DFT results

Task: estimate the PBEsol result for the scandium yttrium aluminum nitride ScY₂AlN₄ (space group Cmmm, orthorhombic).
Answer: volume per atom 12.4 Å^3/atom

Task: estimate the PBEsol result for GeSb₂Te₄ (space group R3̄m, rhombohedral) ((0001) in-plane biaxial strain of +0.5%).
Answer: volume per atom 29.0 Å^3/atom

Q: What does PBEsol give for BaFe2ZrO6 (space group P4/mmm) (remark: doubtful)?
A: The volume per atom is 10.7 Å^3/atom.

Q: What does PET-OMat-S (machine-learned potential) give for the vanadium bismuth antimonide V₃BiSb (space group R3̄m, rhombohedral) ((0001) in-plane biaxial strain of -0.5%)?
A: The volume per atom is 18.4 Å^3/atom.

Q: What does PET-OMat-S (machine-learned potential) give for cubic perovskite AlYO₃ (pressurized to 2 GPa)?
A: The volume per atom is 10.1 Å^3/atom.
Measurements on AlYO3 (P63/mmc) at ambient pressure find a volume of 12.34 Å³/atom (diffraction).

Task: estimate the PBE+U result for CaMgCoF6 (space group P-31c).
Answer: volume per atom 13.2 Å^3/atom

Task: estimate the LDA result for C15 V₂Ta (space group Fd3̄m, cubic) (uniaxially strained by +2% along [001]).
Answer: volume per atom 14.3 Å^3/atom
When unstrained V2Ta (Fd-3m) is measured, the volume is 15.29 Å³/atom (diffraction).

Task: estimate the rVV10 result for GeBi2Te4 (space group R-3m).
Answer: volume per atom 33.9 Å^3/atom
When it is measured, the volume is 29.61 Å³/atom (diffraction).

Q: What does PBEsol give for ZrMnSn₂ intermetallic (space group Pmm2, orthorhombic) (opposite spins on successive (001) layers)?
A: The volume per atom is 20.2 Å^3/atom.

Task: estimate the PBEsol result for ordered GaTe₀.₅S₀.₅ (space group R3̄m, rhombohedral).
Answer: volume per atom 20.8 Å^3/atom

Q: What does PET-OMat-S (machine-learned potential) give for the calcium cobalt tin oxide CaCo₂SnO₆ (space group R32, rhombohedral) (pressurized to 3 GPa)?
A: The volume per atom is 10.1 Å^3/atom.

Task: estimate the EAM (force field) result for B2 AlCo (space group Pm3̄m, cubic) (uniaxially strained by -1% along [111]).
Answer: volume per atom 10.9 Å^3/atom